DFT-LDA run on rhombohedral InKCl3 (R-3, #148) finished: volume = 28.3 Å³/atom
HSE06 hybrid DFT run on cubic TlY3 (Pm-3m, #221), (111)-plane biaxial strain: +0.75% finished: volume = 29.3 Å³/atom
r2SCAN meta-GGA run on monoclinic GeSi3O8 (P2/m, #10) finished: volume = 8.2 Å³/atom
DFT (PBEsol) run on orthorhombic In6AgZnAu4Y4Ca2 (Imm2, #44) finished: volume = 22.2 Å³/atom
DFT (PBEsol) run on rhombohedral CuYO3 (R-3c, #167) finished: volume = 10.5 Å³/atom
SevenNet-0 (machine-learned potential) run on monoclinic W2ZrHfC2N2 (C2/m, #12) finished: volume = 11.5 Å³/atom
r2SCAN meta-GGA run on hexagonal BeSe2 (P63/mmc, #194), at 2 GPa finished: volume = 18.6 Å³/atom
PET-OMAD-S (machine-learned potential) run on Zr3TiAs4 (P3m1), at 2.5 GPa finished: volume = 18.7 Å³/atom
DFT-LDA run on monoclinic Al2InMg2 (P2/m, #10) finished: volume = 19.5 Å³/atom
DFT (PBEsol) run on hexagonal Au3Ge (P63/mmc, #194) finished: volume = 17.3 Å³/atom
r2SCAN meta-GGA run on orthorhombic Ga2In2AlN5 (Immm, #71) finished: volume = 10.6 Å³/atom
r2SCAN meta-GGA run on alpha-Ti (P63/mmc, #194) finished: volume = 17.3 Å³/atom; vs experiment: volume = 17.66 Å³/atom (diffraction)
r2SCAN meta-GGA run on monoclinic Ni2Pd3 (C2/c, #15), opposite spins on successive (001) layers finished: volume = 13.5 Å³/atom
rVV10 run on cubic CH4 (I-43m, #217), at 1 GPa (remark: doubtful: two programs disagree under rVV10) finished: volume = 7.7 Å³/atom
r²SCAN+rVV10 run on monoclinic PtVS4 (P2/m, #10) finished: volume = 18.4 Å³/atom
SCAN run on tetragonal KCsH2I4 (I422, #97) finished: volume = 38.8 Å³/atom
SevenNet-l3i5 (machine-learned potential) run on tetragonal Bi2MgO6 (P42/mnm, #136), +3% [110] uniaxial strain finished: volume = 13.7 Å³/atom
rev-vdW-DF2 run on orthorhombic ZrWS4 (Cmm2, #35) finished: volume = 20.1 Å³/atom
HSEsol run on rhombohedral Ru2MnMg (R-3m, #166) (remark: doubtful) finished: volume = 13.9 Å³/atom
DFT (PBEsol) run on rhombohedral WTl6O12 (R-3, #148) finished: volume = 13.6 Å³/atom
r2SCAN meta-GGA run on tetragonal Sr2Ca2SbBiO (I4mm, #107) finished: volume = 28.4 Å³/atom
DFT-LDA run on tetragonal Fe2MgB2 (I4/mmm, #139) finished: volume = 9.5 Å³/atom
DFT (PBEsol) run on cubic RhRb3H6 (Fm-3m, #225), at 3 GPa finished: volume = 14.5 Å³/atom
r2SCAN meta-GGA run on tetragonal Ni3PtFe2Co4 (P4mm, #99) finished: volume = 11.5 Å³/atom